First-principles data

cubic BaSnO3 (Pm-3m) by MS2 => isotropic shear modulus 96.9 GPa, isotropic Young's modulus 238 GPa, isotropic Poisson's ratio 0.225, elastic constant C11 277 GPa, elastic constant C12 77.5 GPa, elastic constant C13 77.5 GPa [experimental value: shear modulus 99.9 GPa (cubic, ceramic), Young's modulus 244 GPa (powder, ultrasonic pulse-echo), Poisson's ratio 0.221 (polycrystal, 95% dense, ultrasonic pulse-echo)]
langasite-type CTGS by HSE06, corrected for spin-orbit coupling => calculated least direct gap 5.97 eV
gahnite (zinc aluminate) by rVV10 => lattice constant a 8.196 Å [experimental value: a = 8.086 Å (spinel, X-ray diffraction)]
CdCl2-type nickel iodide (R-3m), on the r2SCAN+D3 structure by HSE06 (remark: on the structure from r²SCAN+D3) => electronic permittivity 5.60
GaBr3 (P21/c) by r2SCAN => volume 35 Å³ per atom [experimental value: volume 32.76 Å³/atom (diffraction)]
mullite-type Bi2Fe4O9 by HSE06 => lattice constant a 8.056 Å, lattice constant b 8.455 Å, lattice constant c 6.024 Å [experimental value: a = 7.976, b = 8.444, c = 6.006 Å (orthorhombic Pbam, 300 K, neutron powder diffraction, on the paper's own axes)]
cadmium telluride (CdTe) by PET-MAD, harmonic, on a structure that the potential relaxed and DFT didn't (remark: without LO-TO splitting) => highest zone-center phonon frequency 132 cm⁻¹ [experimental value: highest zone-centre phonon 141 cm⁻¹ (Raman scattering)]
B2 zirconium cobalt by PBEsol => formation energy -0.3 eV per atom [experimental value: formation enthalpy -71.6 kJ/mol (298 K, direct synthesis calorimetry)]
Ag8GeS6 (Pna21) by r²SCAN+D4 => lattice constant a 15.104 Å, lattice constant b 7.421 Å, lattice constant c 10.545 Å [experimental value: a = 15.149, b = 7.476, c = 10.589 Å (diffraction, on the paper's own axes)]
cubic boron arsenide by optB86b-vdW => formation energy -0.1 eV per atom
herzenbergite (tin monosulfide) by HSE06 => calculated band gap 1.3 eV [experimental value: band gap 1.06 eV (single crystal, XPS and inverse photoemission)]
orthoferrite SmFeO3 by BEEF-vdW => formation energy -2.4 eV per atom [experimental value: formation enthalpy -1355 kJ/mol, or -2.809 eV/atom (298.15 K, solid-state electrochemical cells and DSC)]
B1 barium telluride by r²SCAN+rVV10, corrected for spin-orbit coupling => calculated least direct gap 2.00 eV
chalcopyrite copper indium diselenide by LDA => formation energy -0.4 eV per atom [experimental value: formation enthalpy -200 kJ/mol]
zincblende aluminum phosphide by rev-vdW-DF2 => TO phonon at Γ 431 cm⁻¹ [experimental value: zone-centre TO phonon 439.4 cm⁻¹ (zincblende, single crystal)]
triuranium silicide (U3Si) (I4/mcm) by r²SCAN+rVV10 => lattice constant a 5.940 Å, lattice constant c 8.524 Å [experimental value: a = 6.033, c = 8.69 Å (diffraction)]
dolomite (calcium magnesium carbonate) by revPBE (remark: of the electrons alone, at long wavelengths) => refractive index 1.64, birefringence 0.186 [experimental value: refractive index 1.622 (dolomite, single crystal, at 589 nm, mean of principal indices), size of the birefringence 0.179 (dolomite, single crystal, at 589 nm, maximum birefringence)]
Bi2ZnB2O7 (Pba2) by PBE => lattice constant a 10.956 Å, lattice constant b 11.140 Å, lattice constant c 4.952 Å [experimental value: a = 10.823, b = 11.016, c = 4.884 Å (293 K, diffraction, on the paper's own axes)]
strontium hexaboride (SrB6) (Pm-3m) by r²SCANh => formation energy -0.5 eV per atom [experimental value: formation enthalpy -50.4 kcal/mol (298 K)]
InNbO4 (P2/c) by r²SCAN0 => isotropic shear modulus 75.2 GPa, isotropic Young's modulus 200 GPa, isotropic Poisson's ratio 0.332, elastic constant C11 296 GPa, elastic constant C12 164 GPa, elastic constant C13 169 GPa
Na2In2GeSe6 (Cc) by r²SCAN0 => calculated band gap 3.4 eV [experimental value: band gap 2.47 eV (powder, UV-vis-NIR diffuse reflectance)]
hafnium tin carbide MAX phase (P63/mmc) by OFR2 => lattice constant a 3.324 Å, lattice constant c 14.305 Å [experimental value: a = 3.32, c = 14.39 Å (211 MAX phase)]
V2GeC (P63/mmc) by r²SCAN+D4 => lattice constant a 2.992 Å, lattice constant c 12.004 Å [experimental value: a = 3.003, c = 12.256 Å (powder XRD)]
distorted-rutile niobium dioxide (I41/a) by r2SCAN (remark: of the electrons alone, at long wavelengths) => refractive index 3.12, birefringence 0.0349